1. monoclinic FeS6SeTm4 [Cm, monoclinic]: DFT (PBE) E_f -2.0 eV per atom
2. monoclinic SSeSn [C2/m, monoclinic], +0.5% strain applied along the [010] axis: PET-OMAD-S+D3(BJ) (machine-learned potential) energy difference ΔE with respect to the unstrained lattice 0.152 meV/atom, uniaxial stress (+ tensile, − compressive) 0.439 GPa
3. cubic LaNaO6Ti2 [Fm-3m, cubic]: hybrid DFT (HSE06) theoretical energy band gap 3.2 eV
4. orthorhombic Al2Ba3Si2 [Immm, orthorhombic], under biaxial strain of +1% in the (010) plane: DFT (PBE) average DOS within approximately ±0.2 eV of the Fermi level 0.494 states/eV per atom
5. ZnO [R-3m], on the lattice of NiO: DFT (PBE) electron effective mass m* 0.21 m_e; vs experiment: unstrained ZnO (wurtzite, P63mc): electron mass = 0.28 m_e (isotropic)
6. trigonal ordered Hg0.5Zn0.5S [P3m1, trigonal]: Stillinger-Weber (force field) volume 22 A^3/atom
7. trigonal Se3TaTeW [P3m1, trigonal]: rVV10 average DOS within approximately ±0.2 eV of the Fermi level 0.497 states/eV per atom
8. CdCl2-type I2Ni [R-3m, rhombohedral]: r2SCAN0 (remark: not the ground state) magnetic moment 0.7 μB per atom
9. HP3-S2Si, under biaxial strain of +1.6% in the (001) plane: DFT (PBE) wavenumber of the lowest-lying optical phonon at the Brillouin zone centre (negative if imaginary) 109.7 1/cm, ε_∞ (isotropic average) 5.007, directionally averaged long-wavelength refractive index 2.238, signed birefringence (n_ε − n_ω) 0.018
10. CsVMo2O8 [P-3m1], at 4 GPa: MACE-MPA-0 (machine-learned potential) volume 18 A^3/atom; vs experiment: CsVMo2O8 (P-3m1) at ambient pressure: volume = 18.45 Å³/atom (diffraction)
11. AlB2-type B2Hf, -1.6% strain applied along the [0001] axis: optB88-vdW wavenumber of the lowest-lying optical phonon at the Brillouin zone centre (negative if imaginary) 443.1 1/cm
12. rhombohedral ordered In0.5Ga0.5AlO3 [R3, rhombohedral], uniaxial strain ∥ [0001]: +1.6%, transverse dimensions constant: DFT (PBE) theoretical E_g (direct) 2.934 eV